DFT results

crystal	space group	system	experiment	theory	remark	result
titanite-type CaAlTaO₅	-	Al-site Hg, 1 in 4	-	B3PW91	-	computed widest gap near the Fermi level 3.325 eV; computed gap between filled and empty levels 1.309 eV; net spin moment of the cell 1 μB; largest spin moment on one atom 0.305 μB
ZrSSe	P3m1	-	ZrSSe (P-3m1): band gap 1.46 eV (single crystal, n-type, approximate)	HSE06+D3(BJ)	-	computed widest gap near the Fermi level 0.950 eV; computed gap between filled and empty levels 0.950 eV
BaSe3	Cmcm	S substituting for Se (4-fold site), 4.17% S	undoped BaSe3 (P-421m): band gap 1.6 eV (powder, optical absorption edge)	HISS	-	computed widest gap near the Fermi level 1.550 eV; computed gap between filled and empty levels 1.550 eV
intermetallic CsRb₃Zn₂Sn₂	Pm	Zn-site Ga, 1 in 8	-	r²SCAN+D3(BJ)-ATM	-	computed widest gap near the Fermi level 0.213 eV; computed gap between filled and empty levels 0.213 eV
lithium lutetium sulfide LiLuS₂	R3̄m	-	-	SOGGA11	-	computed widest gap near the Fermi level 2.062 eV; computed gap between filled and empty levels 2.062 eV
KLaTi2O6	P4/mmm	neutral Ti vacancy, 40-atom cell	-	DFT-HSE06	doubtful: a hybrid seldom loses a moment, so this one has probably kept a false state from its start	computed widest gap near the Fermi level 1.654 eV; computed gap between filled and empty levels 0.000 eV; net spin moment of the cell 0.000 μB; largest spin moment on one atom 0.900 μB
AlB2N3	Pm	neutral Al vacancy (site 1 of 2), 48-atom cell	-	DFT-r2SCAN	-	computed widest gap near the Fermi level 2.074 eV
yttrium scandium aluminum nitride Y₃Sc₄AlN₈	P2	neutral antisite Al on the Sc sublattice (site 4 of 4), 32-atom cell	-	r²SCANh	-	computed widest gap near the Fermi level 1.345 eV; computed gap between filled and empty levels 1.345 eV